crystal; space group; system; functional; remark; result; measured
Ta2NbW2C5; R-3m; under 5 GPa pressure; RPBE; -; electronic density of states near the Fermi level (within about 0.2 eV) 0.317 states/eV per atom; -
W2SeTe3; P3m1; -; PBE+D3(BJ); -; cell volume per atom 23.1 Å^3/atom; -
CoCuSbP; P3m1; biaxially strained by +2% in the (11-20) plane; WC; -; "electronic density of states near the Fermi level (within about 0.2 eV) 0.545 states/eV per atom; Fermi velocity averaged over the Fermi surface 4.912 10⁵ m/s"; -
CaMgS2; R-3m; using the SrMgS2 cell parameters; DFT (PBEsol); -; "nearest-neighbor distance averaged over all atoms 2.756 angstrom; mean bond length between the Ca site and its 6 nearest neighbours 2.866 angstrom"; -
GaAlN2O8; C2; biaxially strained by +1.6% in the (001) plane; SevenNet-0 (machine-learned potential); -; "energy difference ΔE with respect to the unstrained lattice 0.834 meV/atom; mean biaxial stress (tension positive) 0.736 GPa"; -
Al4TeSe2S; -; two-dimensional (2D) nanosheet, under an in-plane biaxial strain of +6%; HSE06@PBE; doubtful; conduction band minimum below the vacuum level 3.89 eV; -
orthorhombic tridymite (silica); C2221; -; DFT (PBE); -; first-shell O bond distance (max.) 1.626 angstrom; -
cobalt monosilicide; Pnma; -; DFT (PBEsol); -; ΔE_f -0.62 eV per atom; CoSi (P213): formation enthalpy -100 kJ/mol (298 K)
Al3As2Sb; I-4m2; -; DFT (PBEsol); doubtful; static ε_r 12.5; -
In3GaSe4; I-42m; +0.75% uniaxial deformation along [001]; DFT (r2SCAN); -; cell volume per atom 27.3 Å^3/atom; -
HoAs; Fm-3m; -3% biaxial strain in the (110) plane; revTPSS; "not the ground state; doubtful"; "electronic density of states near the Fermi level (within about 0.2 eV) 1.012 states/eV per atom; spin polarization near the Fermi level -79.49 %"; -
tetragonal Ba122; I4/mmm; biaxially strained by +3% in the (001) plane; DFT (PBEsol); -; cell volume per atom 19.2 Å^3/atom; unstrained BaFe2As2 (I4/mmm): volume 20.43 Å³/atom (293 K, diffraction)
chromium nitride; Fm-3m; using the NbN cell parameters; DFT (PBEsol); -; "nearest-neighbor distance averaged over all atoms 2.186 angstrom; mean bond length between the Cr site and its 6 nearest neighbours 2.186 angstrom"; -
WSnS4; Imma; +1% uniaxial deformation along [010]; rev-vdW-DF2; -; computed band-gap energy 0.00 eV; -
SnPtS2Se2; P3m1; -; optB88-vdW; doubtful: it includes the strain energy of another functional's geometry; ΔE_f -0.42 eV per atom; -
MgHg4S4Se; R3m; -; PET-OMat-S (machine-learned potential); -; ΔE_f -0.38 eV per atom; -
CdI2-type palladium ditelluride; -; +1% uniaxial deformation along [1-100]; DFT (PBEsol); -; "electronic density of states near the Fermi level (within about 0.2 eV) 0.492 states/eV per atom; energy difference ΔE with respect to the unstrained lattice 0.497 meV/atom; uniaxial stress (+ tensile, − compressive) 0.723 GPa"; -
SnGeSTe; R3m; -; WC; -; ΔE_f -0.27 eV per atom; -
HfSi2O6; C222; under 8 GPa pressure; HSE06@PBE; -; computed band-gap energy 6.71 eV; -
NbTiGeSi3; C2; -; PET-MAD-S 1.6 (machine-learned potential); -; "shear modulus (VRH average) 116.2 GPa; Young's modulus E in the Hill approximation 273.9 GPa"; -
HfAu2; I4/mmm; under 8 GPa pressure; MACE-MPA-0 (machine-learned potential); without LO-TO splitting; highest Γ-point phonon frequency 160 cm⁻¹; -
Li2GeO3; Cmc21; -; DFT (PBEsol); -; "lattice constant a 9.603 angstrom; lattice constant b 5.459 angstrom; length of lattice vector c 4.851 angstrom; calculated density 3.514 g/cm³; nearest-neighbor distance averaged over all atoms 1.808 angstrom"; a = 9.634, b = 5.481, c = 4.843 Å (diffraction, on the paper's own axes), density 3.5 g/cm³ (single crystal, 293 K, ultrasonic velocity)
WC-type tantalum arsenide; -; biaxially strained by -3% in the (0001) plane; DFT (PBE); -; "electronic density of states near the Fermi level (within about 0.2 eV) 0.103 states/eV per atom; energy difference ΔE with respect to the unstrained lattice 24.52 meV/atom; mean biaxial stress (tension positive) -7.620 GPa"; -
Li2AgSb; Fm-3m; -; RPBE; doubtful: differences from other cells or methods may come from unequal k-meshes, smearings or other settings; "c11 38.36 GPa; c12 40.58 GPa; c44 38.40 GPa"; -
Cu3Au-type VIr3; -; using the TaIr3 cell parameters; SevenNet-l3i5 (machine-learned potential); -; "longitudinal sound velocity v_l (polycrystalline) 4.573 km s⁻¹; aggregate shear-wave velocity V_S 2.502 km s⁻¹; θ_D from elastic constants 335.6 K"; -
RuNiGe4; R-3m; biaxially strained by +3% in the (11-20) plane; DFT (PBEsol); -; "electronic density of states near the Fermi level (within about 0.2 eV) 0.505 states/eV per atom; energy difference ΔE with respect to the unstrained lattice 10.31 meV/atom; mean biaxial stress (tension positive) 3.272 GPa"; -
Pb4Te3Se; Pm-3m; using the Ba4Te3Se cell parameters; hybrid DFT (HSE06); -; computed band-gap energy 0.75 eV; -
Co4GeSi3; R3; +3% biaxial strain in the (0001) plane; DFT (PBEsol); -; strain along the (0001) plane normal -2.110 %; -
YScAl2N4; Pmm2; -1.5% uniaxial deformation along [100]; PET-OMAD-S (machine-learned potential); -; cell volume per atom 10.5 Å^3/atom; -
Mo3ReS8; P-6m2; -; r2SCAN+D3(BJ)-ATM; -; cell volume per atom 18.1 Å^3/atom; -
Ru2CuNi; Pmmm; biaxially strained by +3% in the (001) plane; DFT (PBEsol); -; "lattice constant a 2.641 angstrom; lattice constant b 3.846 angstrom; length of lattice vector c 4.939 angstrom; calculated density 10.74 g/cm³; nearest-neighbor distance averaged over all atoms 2.468 angstrom; minimum first-shell distance around Cu 2.470 angstrom"; -
CrB-type nickel monoboride; -; -; PW91; -; "density of states at the Fermi level 0.279 states/eV per atom; Fermi velocity averaged over the Fermi surface 4.708 10⁵ m/s"; -